{"formula": "Cu2V3S6Te", "sg": "P-62m", "xc": "r²SCAN", "ρ [g/cm³]": 4.979, "mean distance to the closest neighbouring atom [Å]": 2.329, "a [Å]": 5.496, "lattice constant c [Å]": 7.647, "⟨dNN⟩ (Cu site, 2-fold coordination) [Å]": 2.306}
{"formula": "orthorhombic BaPb2Zr3O9", "sg": "Amm2", "xc": "GGA-PBEsol", "ρ [g/cm³]": 7.370, "mean distance to the closest neighbouring atom [Å]": 2.141, "a [Å]": 12.45, "lattice constant b [Å]": 5.881, "lattice constant c [Å]": 5.968, "⟨dNN⟩ (Ba site, 5-fold coordination) [Å]": 2.863}
{"formula": "trigonal MgSn2O3", "sg": "P3m1", "xc": "GGA-PBEsol", "ρ [g/cm³]": 5.499, "mean distance to the closest neighbouring atom [Å]": 2.116, "a [Å]": 3.285, "lattice constant c [Å]": 10.01, "⟨dNN⟩ (Sn site, 4-fold coordination) [Å]": 2.315}
{"formula": "monoclinic niobium pentoxide (Nb2O5)", "sg": "P2/m", "xc": "GGA-PBEsol", "ρ [g/cm³]": 4.599, "mean distance to the closest neighbouring atom [Å]": 1.919, "a [Å]": 3.831, "lattice constant b [Å]": 3.846, "lattice constant c [Å]": 6.746, "∠(a, c) of the conventional cell [°]": 105.1, "measured": "density = 4.55 g/cm³ (H-Nb2O5), a = 21.08, b = 3.83, c = 19.33 Å (298 K, powder X-ray diffraction, on the paper's own axes)"}
{"formula": "cubic sodium bismuthide (Na3Bi)", "sg": "Fm-3m", "xc": "r²SCAN", "ρ [g/cm³]": 4.200, "mean distance to the closest neighbouring atom [Å]": 3.292, "a [Å]": 7.604, "⟨dNN⟩ (Na site, 8-fold coordination) [Å]": 3.292, "measured": "Na3Bi (hexagonal, P63/mmc): density = 3.7 g/cm³ (calculated density)"}
{"formula": "AlGa5N6", "sg": "P-6m2", "xc": "PBE+D3(BJ)", "ρ [g/cm³]": 4.863, "mean distance to the closest neighbouring atom [Å]": 1.851, "a [Å]": 3.207, "⟨dNN⟩ (Ga site, 3-fold coordination) [Å]": 1.851}
{"formula": "tetragonal vanadyl molybdate (VMoO5)", "sg": "I4mm", "xc": "r²SCAN", "ρ [g/cm³]": 3.290, "mean distance to the closest neighbouring atom [Å]": 1.809, "a [Å]": 5.073, "lattice constant c [Å]": 8.898, "⟨dNN⟩ (V site, 5-fold coordination) [Å]": 1.815}
{"formula": "Sn2STe", "sg": "P4/mmm", "xc": "GGA-PBEsol", "ρ [g/cm³]": 5.950, "mean distance to the closest neighbouring atom [Å]": 3.025, "a [Å]": 4.278, "lattice constant c [Å]": 6.056, "⟨dNN⟩ (Sn site, 6-fold coordination) [Å]": 3.026}
{"formula": "monoclinic InVSe4", "sg": "P2_1/c", "case": "collinear AFM, moments changing sign from one (001) plane to the next", "xc": "GGA-PBEsol", "ρ [g/cm³]": 6.363, "mean distance to the closest neighbouring atom [Å]": 2.495}
{"formula": "monoclinic ordered Hf0.5Zr0.5GeO4", "sg": "Cm", "xc": "r²SCAN", "ρ [g/cm³]": 5.947, "mean distance to the closest neighbouring atom [Å]": 1.861, "a [Å]": 12.47, "lattice constant b [Å]": 3.838, "lattice constant c [Å]": 6.633, "∠(a, c) of the conventional cell [°]": 107.3}
{"formula": "trigonal zinc germanium nitride (ZnGeN2)", "sg": "P3m1", "xc": "GGA-PBEsol", "ρ [g/cm³]": 5.983, "mean distance to the closest neighbouring atom [Å]": 1.873, "a [Å]": 3.172, "lattice constant c [Å]": 5.289, "shortest Zn–X distance (X any atom) [Å]": 1.962}
{"formula": "cubic gallium antimonide (GaSb)", "sg": "Fm-3m", "xc": "GGA-PBEsol", "ρ [g/cm³]": 6.880, "mean distance to the closest neighbouring atom [Å]": 2.848, "a [Å]": 5.697, "shortest Ga–X distance (X any atom) [Å]": 2.848, "measured": "GaSb (F-43m): density = 5.6 g/cm³"}